DFT results

When Mo3Fe3Sn2 (R-3m) is calculated with LAK, the magnetic moment is 0.82 μ_B/atom.

When Ti3Pt3Ga2B (Amm2) is calculated with PBEsol, the V/N is 14.2 Å3/atom.

When the aluminum scandium nitride AlSc4N5 (R-3m) is calculated with PBE, the bulk modulus B is 206 GPa.

When BiRuO3 (P4mm) is calculated with PBEsol, the unit-cell edge length a is 4.042 Å, the c is 3.844 Å, the density is 9.467 g cm⁻³ and the mean distance to the closest neighbouring atom is 2.057 Å.

We ran PBEsol on RhAl3 (P4/mmm) and found that its V/N is 15.1 Å3/atom.

We ran PBEsol on the molybdenum antimonide MoSb2 (Pnnm) and found that its largest Sb–ligand distance in the first coordination shell is 3.168 Å.

We ran PBEsol on rutile TiO2 (P42/mnm) (+2% uniaxial strain along [001]) and found that its unit-cell edge length a is 4.563 Å, its c is 3.002 Å, its density is 4.244 g cm⁻³, its mean distance to the closest neighbouring atom is 1.960 Å, its minimum first-shell distance around O is 1.960 Å and its largest O–ligand distance in the first coordination shell is 1.966 Å. In experiments on unstrained TiO2 (P42/mnm), a = 4.594, c = 2.959 Å (diffraction). In experiments on unstrained TiO2 (rutile, P42/mnm), the density is 4.23 g/cm³ (natural mineral).

When the tungsten vanadium oxide WVO4 (Cmmm) (under uniaxial strain of -0.5% in the [010] direction) is calculated with PET-OMat-S (machine-learned potential) (remark: doubtful: it relaxed to a cell whose proportions differ from the given one's by over 8%), the V/N is 11.4 Å3/atom.

We ran PBEsol on NaCl-type CsF and found that its V/N is 26.5 Å3/atom. Experiment gives it a volume of 27.11 Å³/atom (diffraction).

When the magnesium cadmium mercury telluride Mg2CdHg2Te5 (I-4m2) is calculated with MACE-MPA-0 (machine-learned potential), the lowest ω_opt(Γ) (< 0 if imaginary) is 23.44 cm⁻¹.

We ran rigid-ion Morse (force field) on cubic BaSnO3 (under uniaxial strain of -1.5% in the [001] direction) and found that its V/N is 13.9 Å3/atom. When unstrained BaSnO3 (Pm-3m) is measured, the volume is 13.87 Å³/atom (diffraction).

We ran r2SCAN on TiSi3O8 (P-4m2) (+2% uniaxial strain along [001]) and found that its unit-cell edge length a is 5.331 Å, its c is 7.868 Å, its density is 1.932 g cm⁻³, its mean distance to the closest neighbouring atom is 1.627 Å, its minimum first-shell distance around Ti is 1.791 Å and its largest Ti–ligand distance in the first coordination shell is 1.791 Å.